Simulation summary

Q: What does r²SCAN give for tetragonal HfZrSb in I4/mmm?
A: The cell volume per atom is 22 Å^3/atom.

Task: estimate the r²SCAN result for monoclinic Ca3Sc2O6 in C2/m.
Answer: cell volume per atom 13 Å^3/atom

Q: What does r²SCAN give for tetragonal thulium nickel borocarbide in I4/mmm?
A: The cell volume per atom is 10 Å^3/atom.

Task: estimate the r²SCAN result for A15 Mo3Ge in Pm-3n.
Answer: cell volume per atom 15 Å^3/atom

When CaMgSi (Pnma) is measured, the volume is 22.93 Å³/atom (296 K, diffraction).
Q: What does PBEsol give for hexagonal calcium magnesium silicide in P63/mmc?
A: The cell volume per atom is 22 Å^3/atom.

Task: estimate the r²SCAN result for orthorhombic FeRuP in Pnma.
Answer: cell volume per atom 12 Å^3/atom

Q: What does r²SCAN give for rhombohedral Ba3Gd4O9 in R3?
A: The cell volume per atom is 18 Å^3/atom.

Task: estimate the r²SCAN result for monoclinic Cs2ZnO2 in C2/m.
Answer: cell volume per atom 26 Å^3/atom